Calculated properties

PBE0 run on MnSiN₂ in #33 finished: computed E_gap = 4.81 eV; vs experiment: band gap = 3.5 eV (powder, diffuse reflectance)
GFN1-xTB (tight binding) run on HfTi₃O₈ in #8, -1.5% isotropic strain within the (001) plane finished: computed E_gap = 1.92 eV
HSE06@PBE run on MgGeO₂ in #156 finished: computed E_gap = 2.53 eV
PBEsol run on MgZn3S4 in Pm finished: heat of formation = -0.95 eV per atom
r2SCAN run on β-Ge₃N₄, -3.6% isotropic strain within the (0001) plane finished: lowest Γ-point phonon frequency excluding acoustic modes (imaginary reported as negative) = 96.14 cm^-1, average high-frequency dielectric constant = 4.682
HSE06 run on VTe₂, ultrathin sheet, biaxial in-plane strain ε = +3% finished: magnetic moment per atom = 0.44 Bohr magnetons per atom
PET-OMAD-S (machine-learned potential) run on PbSi₃CGe₃ in #25 finished: heat of formation = 0.29 eV per atom
GW (G0W0 from PBE) run on galena (PbS) finished: computed direct gap E_g,dir = 0.774 eV; vs experiment: smallest direct gap = 0.41 eV (rocksalt, 300 K, direct)
PBE+U run on CoZnO2 in P3m1 (remark: not the ground state) finished: magnetic moment per atom = 0.75 Bohr magnetons per atom
PET-OMAD-S+D3(BJ) (machine-learned potential) run on rutile HfO₂, +2.4% [100] uniaxial strain finished: volume per atom = 12.3 Å³ per atom; vs experiment: unstrained HfO2 (P21/c): volume = 11.53 Å³/atom (diffraction)
PET-MAD-S 1.6 (machine-learned potential) run on Al₃As₂Sb in #119, in the Ga₃As₂Sb lattice finished: bulk modulus K = 64 GPa
PET-MAD-S 1.6+D3(BJ) (machine-learned potential) run on InSc2N3 in Immm, on the lattice of YSc2N3 finished: Voigt–Reuss–Hill shear modulus = 109.8 GPa, Young's modulus (Voigt–Reuss–Hill average) = 268.5 GPa
MS2 run on Zr₃Al₃C₅ in #194, -3.6% isotropic strain within the (112̄0) plane finished: volume per atom = 11.5 Å³ per atom
PBE+D3(BJ) run on VReS₂Te₂ in #187 finished: volume per atom = 18.8 Å³ per atom
PET-OMat-S (machine-learned potential) run on Cr5Te8 in P-3m1, +1% biaxial strain in the (0001) plane finished: strain energy = 1.144 meV atom⁻¹, average in-plane normal stress (+ tensile, − compressive) = 0.711 GPa
PET-OMat-S (machine-learned potential) run on Sn₂CdSeTe₂ in #156 finished: volume per atom = 30.1 Å³ per atom